Calculated properties

Calculations on NbBAsO (P4/nmm) with GGA-PBEsol yield a near-Fermi-level density of states (DOS, window half-width ≈ 0.2 eV) of 0.444 states/eV per atom. With LDA, we obtain for Ru2NiSn (P4/mmm) a near-Fermi-level density of states (DOS, window half-width ≈ 0.2 eV) of 0.699 states/eV per atom, a mean Fermi velocity ⟨vF⟩ of 3.537 10⁵ m/s, an isotropic shear modulus μ (Hill approximation) of 110.8 GPa, a Young's modulus E in the Hill approximation of 289.6 GPa, an elastic stiffness coefficient c11 of 441.8 GPa and an elastic stiffness coefficient c12 of 89.11 GPa. Calculations on C22H10Cl4N2 (P-1) with GW (G0W0 from r2SCAN) yield a calculated Eg of 3.4 eV. With WC, we obtain for SbAs3Te6 (P21/m) (+3.6% biaxial strain in the (001) plane) a calculated smallest direct gap of 0.385 eV. Calculations on Bi₂AuCuSr₄ (P4/mmm) with optB88-vdW (remark: doubtful: the gap is so narrow that the bands may be crossed or inverted) yield a calculated smallest direct gap of 0.133 eV. With GGA-PBEsol, we obtain for AuLaZn₂Te₄ (P2/m) (under 3 GPa pressure) (remark: doubtful: the cell's symmetry or starting geometry may have kept it from a lower structure) a volume of 25 Å³ per atom. Calculations on Y3Ru2Al (P4/mmm) with HSE06 yield a volume of 21 Å³ per atom. With WC, we obtain for Al₂In₃PSb₄ (C2) (+1.5% (001) biaxial strain) (remark: doubtful: the gap is so narrow that the bands may be inverted) an electron band mass of 0.03 m_e. With GGA-PBEsol, we obtain for TaN (P-62m) (+1% uniaxial strain along [1-100]) a volume of 11 Å³ per atom. Experimentally, unstrained TaN (P-62m) has a volume of 11.34 Å³/atom (diffraction). With r²SCAN, we obtain for GaZnLiRh (Pm) a lattice parameter a of 4.936 Å, a unit cell dimension b of 4.203 Å, a cell length c of 5.318 Å, a D_calc of 7.426 g/cc, an average distance from each atom to its closest neighbor of 2.476 Å and an interaxial angle β in the conventional cell of 96.84 degrees. With HSE06, we obtain for PdRh₆Fe (Pmm2) (remark: not the ground state) a magnetic moment per atom of 1.4 μB/atom. With HSE06, we obtain for TiPb₂O₄ (I4/mmm) a volume of 14 Å³ per atom.